Simulation summary

InAl3As4 in R3m, rhombohedral, point defect V_{In}[0], 32-atom supercell by LDA (remark: doubtful: the moment doesn't fit the electron count, so bands are partly filled on this k-mesh) -> calculated widest DOS gap near the Fermi level E_F 0.488 eV, calculated energy gap between occupied and unoccupied states 0.000 eV
rock-salt MgO, (001)-oriented surface, 8.4 Å slab by r²SCAN -> conduction band minimum below the vacuum level 1.20 eV [expt.: MgO (Fm-3m): electron affinity 1 eV]
B20 MnSi in P213, (001) surface, 6.8 Å film by LDA (remark: doubtful: it includes the strain energy of another functional's geometry) -> surface energy σ 2.52 J m⁻²
AlHfN2F in P-6m2, (11-20) surface, 6.6 Å film by optB88-vdW -> IP 4.63 eV
Ga3AlN4 in P3m1, trigonal, (11-20)-oriented surface, 6.3 Å slab by HSE06@PBE -> IP 6.75 eV
HfZrIn2 in P21/m, monoclinic, (010)-oriented surface, 4.1 Å slab by LDA (remark: doubtful) -> average DOS within approximately ±0.2 eV of the Fermi level 0.856 states/eV per atom
WMoC in P3m1, (11-20) surface, 7.6 Å film by PET-MAD-S 1.6 (machine-learned potential) -> surface energy σ 3.38 J m⁻²
InGaSSe in P3m1, trigonal, point defect V_{Ga}[0] (next to 1 Ga and 3 S), pure-element reservoirs, 32-atom supercell by PBE+D3 (remark: doubtful: it includes the strain energy of another functional's geometry) -> ΔE_f 2.89 eV
Li3Ag in P63/mmc, hexagonal, point defect Cu_{Li}, 1 of 18 replaced by PBE (remark: doubtful: it includes the strain energy of another functional's geometry) -> substitution energy 0.19 eV
alpha-GeSe in Pnma, orthorhombic, freestanding sheet, 2 ML by rev-vdW-DF2 -> IP 4.73 eV [expt.: GeSe (orthorhombic (GeS-type, Pnma)): ionisation energy 5.47 eV (photoemission)]
Sn3ZnO4 in Pmm2, orthorhombic, freestanding sheet, 1L by r²SCAN+D3(BJ) (remark: doubtful) -> IP 5.12 eV
Ni3Al4 in C2/m, (001) surface, 13.6 Å film by PBEsol -> ⟨d_NN⟩ 2.379 Å, film thickness measured between the outermost atomic centers 11.92 Å, shortest interatomic distance 2.333 Å